Computed values

In2TeSe [R3m, #160] by r2SCAN → theoretical density 5.33 g cm⁻³, energy relative to the most stable decomposition products 20 meV atom⁻¹, cohesive energy per atom 2.96 eV atom⁻¹
HfMnNi6 [P63/mmc, #194] by r2SCAN → ΔEf -0.3 eV atom⁻¹
Ga2GeSe [I-42d, #122] by vdW-DF-cx → theoretical density 5.06 g cm⁻³, energy relative to the most stable decomposition products 13 meV atom⁻¹
wurtzite LiBr [P63mc] by r2SCAN → atomic volume 25 Å³/atom; vs measured: LiBr (Fm-3m): volume 20.81 Å³/atom (diffraction)
(1 2 3) La3Pt4Zn7 surface [Immm, #71] by r2SCAN → surface formation energy 1.0 J/m^2
CoGaAl [Pmmm, #47] by r2SCAN → rms Fermi velocity 6.41 10⁵ m/s, plasma frequency along the a axis 4.81 eV, b-axis plasma frequency 6.29 eV, ωp (E ∥ c) 6.40 eV
tin(II) oxide (SnO) [Pmn21, #31], Na_Sn center by the study of a defect (r2SCAN+rVV10, against HSE06's band edges) → mid-gap defect formation energy in the most favourable chemical-potential limit 0.89 eV
NaAl(SO4)2 [C2/m] by r2SCAN+rVV10 → shear modulus 43 GPa, E 104 GPa
Cr2GaC [P63/mmc], (10-10) surface by r2SCAN (remark: on (10−10), next to Cr and Ga) → dissociation barrier of adsorbed N2 (r2SCAN) 2.05 eV, activation barrier Ea for dissociative adsorption of N2(g) calculated with the r2SCAN functional 1.26 eV, final-state energy for N2 dissociation onto adjacent sites (r2SCAN) -1.00 eV, ETS(N2 dissociation, r²SCAN) 1.264 eV
orthorhombic perovskite lanthanum gallium oxide by r2SCAN → theoretical density 7.21 g cm⁻³, energy relative to the most stable decomposition products -16 meV atom⁻¹, cohesive energy per atom 6.02 eV atom⁻¹; vs measured: density 7.208 g/cm³ (perovskite, from unit-cell volume)
Cu2Nb8O21 [C2/m, #12], Ni_i center by the study of a defect (r2SCAN, against HSE06's band edges) → mid-gap defect formation energy in the most favourable chemical-potential limit 2.50 eV, ΔEf of the interstitial (EF at mid-gap, μ of the pure element) 1.30 eV
CNSOF5 [Pnma, #62] by r2SCAN → high-frequency dielectric constant ε∞ (r2SCAN) 2.06